Calculated properties

Q: What does WC give for PdCoO2 delafossite?
A: The density of states within about 0.4 eV of the Fermi level is 0.299 states/eV per atom.

Task: estimate the MACE-MPA-0 (machine-learned potential) result for a neutral oxygen vacancy defect (site 5 of 5) in monoclinic In2GeSiO7 (No. 8) (33-atom supercell, elemental reference states).
Answer: formation energy 3.72 eV

As measured, bulk RbGeCl3 (P21/m) has an optical gap of 3.9 eV (powder, UV-visible absorption edge).
Q: What does HSE06@PBE give for the (100) surface plane of monoclinic RbGeCl3 (No. 11) (film thickness 5.5 Å)?
A: The calculated band gap is 4.91 eV.

Task: estimate the DFT-LDA result for zinc on the gallium site in orthorhombic GaAlNP (No. 25) (on 1 of 8 sublattice sites).
Answer: density of states within about 0.4 eV of the Fermi level 0.123 states/eV per atom